DFT results

We ran DFT (PBEsol) on AuIn2 (Fm-3m) and found that its mean density of states in a window of roughly ±0.2 eV centred on EF is 0.342 states/eV per atom, its avg. Fermi velocity vF is 11.59 10⁵ m/s, its orientationally averaged unscreened plasma frequency is 7.382 eV and its direction-averaged ρλ is 11.17 10⁻¹⁶ Ω m².
We ran DFT (PBEsol) on body-centered cubic elemental potassium (-1% uniaxial deformation along [110]) and found that its mean density of states in a window of roughly ±0.2 eV centred on EF is 0.741 states/eV per atom, its avg. Fermi velocity vF is 8.332 10⁵ m/s, its orientationally averaged unscreened plasma frequency is 4.212 eV, its direction-averaged ρλ is 21.93 10⁻¹⁶ Ω m², its energy relative to the unstrained structure is -1.107 meV atom⁻¹ and its uniaxial stress (tension positive) is 0.092 GPa. In experiments on unstrained K (Im-3m), the plasma energy is 3.94 eV (from optical plasma edge, core polarisation neglected).
We ran GFN1-xTB (tight binding) on WC-type zirconium monosulfide and found that its mean density of states in a window of roughly ±0.2 eV centred on EF is 1.411 states/eV per atom and its avg. Fermi velocity vF is 0.634 10⁵ m/s.
When TaMoW2 (P4/mmm) is calculated with DFT (PBEsol), the mean density of states in a window of roughly ±0.2 eV centred on EF is 0.379 states/eV per atom, the modulus of rigidity (Hill average) is 127.2 GPa, the E_VRH is 331.9 GPa, the C11 is 447.5 GPa, the C12 is 222.7 GPa and the C13 is 182.1 GPa.
When B2 PdBe (Pm-3m) is calculated with DFT (PBE), the mean density of states in a window of roughly ±0.2 eV centred on EF is 0.418 states/eV per atom, the avg. Fermi velocity vF is 6.003 10⁵ m/s, the modulus of rigidity (Hill average) is 64.88 GPa, the E_VRH is 173.3 GPa, the C11 is 239.6 GPa and the C12 is 143.7 GPa.
When fcc calcium metal ((001) biaxial strain, ε = -3%) is calculated with PBE+D3(BJ), the mean density of states in a window of roughly ±0.2 eV centred on EF is 1.253 states/eV per atom, the avg. Fermi velocity vF is 3.478 10⁵ m/s, the orientationally averaged unscreened plasma frequency is 3.851 eV, the Drude plasma frequency for light polarized in the basal plane is 3.868 eV, the ħω_p,c is 3.818 eV and the direction-averaged ρλ is 12.44 10⁻¹⁶ Ω m².
We ran DFT (PBEsol) on L12 Pt3Lu (Pm-3m) and found that its mean density of states in a window of roughly ±0.2 eV centred on EF is 0.693 states/eV per atom, its avg. Fermi velocity vF is 3.946 10⁵ m/s, its modulus of rigidity (Hill average) is 95.78 GPa, its E_VRH is 249.6 GPa, its C11 is 303.5 GPa and its C12 is 165.4 GPa.
When fluorite-type platinum dialuminide (at a pressure of 1.5 GPa) is calculated with r2SCAN meta-GGA, the mean density of states in a window of roughly ±0.2 eV centred on EF is 0.373 states/eV per atom, the avg. Fermi velocity vF is 10.40 10⁵ m/s, the orientationally averaged unscreened plasma frequency is 8.186 eV and the direction-averaged ρλ is 8.170 10⁻¹⁶ Ω m².
We ran r2SCAN meta-GGA on PtRuTa2 (I4/mmm) and found that its mean density of states in a window of roughly ±0.2 eV centred on EF is 0.625 states/eV per atom, its avg. Fermi velocity vF is 5.908 10⁵ m/s, its orientationally averaged unscreened plasma frequency is 6.220 eV, its Drude plasma frequency for light polarized in the basal plane is 6.812 eV, its ħω_p,c is 4.822 eV and its direction-averaged ρλ is 8.493 10⁻¹⁶ Ω m².
We ran DFT (PBE) on AgCuAl3 (P3m1) and found that its mean density of states in a window of roughly ±0.2 eV centred on EF is 0.283 states/eV per atom.
We ran DFT (PBEsol) on ordered In0.5Al0.5 (Fd-3m) and found that its mean density of states in a window of roughly ±0.2 eV centred on EF is 0.476 states/eV per atom.
When TiTaRu2 (P4/mmm) is calculated with DFT (PBEsol), the mean density of states in a window of roughly ±0.2 eV centred on EF is 0.773 states/eV per atom, the avg. Fermi velocity vF is 3.464 10⁵ m/s, the modulus of rigidity (Hill average) is 86.01 GPa, the E_VRH is 231.7 GPa, the C11 is 379.1 GPa and the C12 is 154.0 GPa.
When Hf2Pd (I4/mmm) (on the lattice of Hf2Au) is calculated with WC, the mean density of states in a window of roughly ±0.2 eV centred on EF is 0.775 states/eV per atom and the avg. Fermi velocity vF is 3.833 10⁵ m/s.
When Al (Fm-3m) (at 6 GPa) is calculated with DFT (PBEsol), the mean density of states in a window of roughly ±0.2 eV centred on EF is 0.373 states/eV per atom, the avg. Fermi velocity vF is 14.68 10⁵ m/s, the orientationally averaged unscreened plasma frequency is 12.39 eV and the direction-averaged ρλ is 5.005 10⁻¹⁶ Ω m². When Al (Fm-3m) at ambient pressure is measured, the plasma energy is 12.3 eV (Drude fit to optical data) and the product of resistivity and mean free path is 7.6 10⁻¹⁶ Ω m² (single crystal, by Fuchs' model, residual resistivity against thickness).
We ran DFT (PBEsol) on AlB2-type yttrium disilicide (keeping the YGa2 lattice) and found that its mean density of states in a window of roughly ±0.2 eV centred on EF is 0.620 states/eV per atom, its avg. Fermi velocity vF is 6.686 10⁵ m/s, its orientationally averaged unscreened plasma frequency is 6.787 eV, its Drude plasma frequency for light polarized in the basal plane is 7.486 eV, its ħω_p,c is 5.109 eV and its direction-averaged ρλ is 8.160 10⁻¹⁶ Ω m².
We ran r²SCAN+SOC on AgCuSn (R3m) and found that its mean density of states in a window of roughly ±0.2 eV centred on EF is 0.315 states/eV per atom and its avg. Fermi velocity vF is 9.711 10⁵ m/s.
When hcp La (P63/mmc) (-2.25% biaxial strain in the (10-10) plane) is calculated with revTPSS, the mean density of states in a window of roughly ±0.2 eV centred on EF is 1.777 states/eV per atom.
When molybdenum monoboride (P-6m2) is calculated with revPBE, the mean density of states in a window of roughly ±0.2 eV centred on EF is 0.891 states/eV per atom and the avg. Fermi velocity vF is 4.194 10⁵ m/s.
We ran DFT (PBEsol) on D022 vanadium trialuminide (+1.5% uniaxial deformation along [110]) (remark: doubtful) and found that its mean density of states in a window of roughly ±0.2 eV centred on EF is 0.209 states/eV per atom.
When bcc elemental tantalum (at a pressure of 8 GPa) is calculated with DFT (PBE), the mean density of states in a window of roughly ±0.2 eV centred on EF is 1.299 states/eV per atom and the avg. Fermi velocity vF is 6.125 10⁵ m/s.
We ran DFT (PBE) on rutile iridium(IV) oxide (+2.4% biaxial (001) strain at constant perpendicular cell length) and found that its mean density of states in a window of roughly ±0.2 eV centred on EF is 0.543 states/eV per atom, its energy relative to the unstrained structure is 20.84 meV atom⁻¹ and its mean in-plane stress σ∥ (positive = tensile) is 11.96 GPa.
When Zr2Mo2CN (I-4m2) (on the lattice of Ti2Mo2CN) is calculated with DFT (PBE), the mean density of states in a window of roughly ±0.2 eV centred on EF is 0.625 states/eV per atom.
We ran BLYP on Ag2ZnGe (F-43m) and found that its mean density of states in a window of roughly ±0.2 eV centred on EF is 0.395 states/eV per atom and its avg. Fermi velocity vF is 8.612 10⁵ m/s.
We ran DFT-LDA on tetragonal titanium(II) hydride and found that its mean density of states in a window of roughly ±0.2 eV centred on EF is 0.404 states/eV per atom.
We ran WC on SnPd2Lu (Fm-3m) and found that its mean density of states in a window of roughly ±0.2 eV centred on EF is 0.439 states/eV per atom and its avg. Fermi velocity vF is 5.724 10⁵ m/s.
We ran PW91 on Ru2AlTi (P4/mmm) and found that its mean density of states in a window of roughly ±0.2 eV centred on EF is 0.624 states/eV per atom and its avg. Fermi velocity vF is 3.846 10⁵ m/s.
When Al3Mo2 (I4/mmm) is calculated with DFT (PBEsol), the mean density of states in a window of roughly ±0.2 eV centred on EF is 0.527 states/eV per atom, the modulus of rigidity (Hill average) is 65.39 GPa, the E_VRH is 171.7 GPa, the C11 is 182.8 GPa, the C12 is 149.4 GPa and the C13 is 113.7 GPa.
When CuAl5 (P4/mmm) is calculated with r2SCAN meta-GGA, the mean density of states in a window of roughly ±0.2 eV centred on EF is 0.377 states/eV per atom.
When Zr2HfN3 (P-3m1) is calculated with WC, the mean density of states in a window of roughly ±0.2 eV centred on EF is 0.301 states/eV per atom.
We ran SCAN on L10 CuAu (P4/mmm) and found that its mean density of states in a window of roughly ±0.2 eV centred on EF is 0.262 states/eV per atom and its avg. Fermi velocity vF is 10.00 10⁵ m/s.
We ran DFT (PBE) on LuAu2 (I4/mmm) and found that its mean density of states in a window of roughly ±0.2 eV centred on EF is 0.328 states/eV per atom and its avg. Fermi velocity vF is 7.249 10⁵ m/s.
We ran vdW-DF-cx on GaInNSb (R3m) and found that its mean density of states in a window of roughly ±0.2 eV centred on EF is 0.209 states/eV per atom.